Calculated properties

Q: What does HSE06 give for tetragonal BaTiO3 in P4mm?
A: The theoretical electronic band gap is 3.3 eV.
In experiments on it, the band gap is 3.2 eV (tetragonal, approximate).

Q: What does PBE give for Al<sub>2</sub>N<sub>7</sub>Sc<sub>5</sub> in C2/m?
A: The V/N is 11 Å³ per atom.

Task: estimate the rigid-ion Morse (force field) result for GeSi3O8 in C2/m (-1% biaxial strain in the (100) plane).
Answer: strain energy per atom 3.286 meV/atom and mean in-plane stress (negative in compression) -6.165 GPa

Task: estimate the PBEsol result for NiSiTi in P-62m.
Answer: V/N 13 Å³ per atom
As measured, NiSiTi (Pnma) has a volume of 13.19 Å³/atom (diffraction).

Task: estimate the CHGNet 0.3.0 (machine-learned potential) result for SnZnPF in P4/mmm (remark: without LO-TO splitting).
Answer: maximum zone-center phonon frequency (no LO-TO splitting) 303 1/cm

Q: What does LDA give for Mn<sub>3</sub>Sn in P6<sub>3</sub>/mmc?
A: The near-Fermi-level density of states (DOS, window half-width ≈ 0.2 eV) is 1.182 states/eV per atom, the spin polarization near the Fermi level is 31.67 % and the highest spin magnetic moment among all atomic sites is 1.573 μ_B.
In the lab, it shows an ordered moment of 3 μB (for Mn, by neutron diffraction).

Q: What does rev-vdW-DF2 give for B<sub>2</sub>NSb in P-6m2?
A: The volumetric mass density is 4.197 g/cc, the mean NN distance is 1.933 angstrom, the unit-cell edge length a is 3.349 angstrom and the mean bond length between the Sb site and its 3 nearest neighbours is 1.933 angstrom.

Task: estimate the PBE result for Mn5O8 in C2/m.
Answer: V/N 11 Å³ per atom
Experimentally, it has a volume of 10.42 Å³/atom (diffraction).

Task: estimate the HSE06@PBE result for KTaO3 in Pm-3m.
Answer: theoretical electronic band gap 3.9 eV
When it is measured, the band gap is 3.6 eV (powder, diffuse reflectance absorption spectroscopy).

Task: estimate the PBEsol result for Ga<sub>2</sub>O<sub>4</sub>Sn in Ama2.
Answer: E<sub>f</sub> -1.7 eV atom⁻¹

Q: What does LAK give for Al3N2Sb in P3m1?
A: The E<sub>f</sub> is -0.8 eV atom⁻¹.

Q: What does PBE give for BiO<sub>6</sub>Sc<sub>2</sub>Ti in R32?
A: The V/N is 13 Å³ per atom.

Task: estimate the GW (G0W0@PBE) result for HfO<sub>8</sub>TiZr<sub>2</sub> in C222 ((001) plane strained biaxially by -2%).
Answer: theoretical minimum vertical band gap 4.715 eV

Q: What does PET-OMat-S (machine-learned potential) give for C<sub>2</sub>GeSi in R3m?
A: The V/N is 11 Å³ per atom.

Task: estimate the PBEsol result for Mg<sub>3</sub>O<sub>5</sub>Zn<sub>2</sub> in C2/m.
Answer: V/N 10 Å³ per atom

Task: estimate the LDA result for MoSe<sub>2</sub>Te<sub>2</sub>W in Pm (+2% [100] uniaxial strain, lateral dimensions fixed).
Answer: near-Fermi-level density of states (DOS, window half-width ≈ 0.4 eV) 0.335 states/eV per atom

Task: estimate the PBE result for lead monosulfide in Fm-3m (in the PbSe lattice).
Answer: theoretical electronic band gap 0.8 eV
Measurements on unstrained PbS (Fm-3m) find a band gap of 0.41 eV (powder, diffuse reflectance).

Q: What does HSEsol give for a free-standing 2D crystal of Mo<sub>2</sub>S<sub>3</sub>Se?
A: The theoretical electronic band gap is 2.2 eV.

Q: What does PBE give for Al<sub>2</sub>BaO<sub>6</sub>Sn in R32?
A: The E<sub>f</sub> is -2.3 eV atom⁻¹.

Q: What does SCAN give for Ba<sub>2</sub>O<sub>6</sub>SbTa in P4/mmm?
A: The near-Fermi-level density of states (DOS, window half-width ≈ 0.2 eV) is 0.109 states/eV per atom.

Q: What does MACE-MPA-0 (machine-learned potential) give for AsBiSe2Te in R3m (remark: doubtful: it includes the strain energy of another functional's geometry)?
A: The E<sub>f</sub> is -0.2 eV atom⁻¹.

Q: What does PBEsol give for chromium(III) nitride in I4/mmm ((100) plane strained biaxially by +1.2%)?
A: The lattice parameter c is 4.108 angstrom, the volumetric mass density is 6.393 g/cc, the mean NN distance is 2.043 angstrom, the distance from nitrogen to the closest atom in its first coordination shell is 2.043 angstrom, the longest center-to-vertex distance in the N coordination polyhedron is 2.054 angstrom and the lattice strain perpendicular to the (100) planes is -0.835 %.
Experiment gives unstrained CrN (fcc, Fm-3m) a density of 6.12 g/cm³.

Q: What does PBEsol give for PtNiSi2 in Pmn21 (remark: doubtful: it includes the strain energy of another functional's geometry)?
A: The E<sub>f</sub> is -0.6 eV atom⁻¹.

Q: What does PBE give for tetragonal perovskite O<sub>3</sub>PbV (+2.25% (001) biaxial strain, out-of-plane dimension fixed)?
A: The highest spin magnetic moment among all atomic sites is 0.949 μ_B.